How well do first-principles methods describe NH4Fe(HCO2)Cl2 (C2/c)?

Volume. In the lab it is 12.06 Å³/atom (90 K, diffraction). Calculations give 11.84 Å³/atom with r2SCAN+U+rVV10.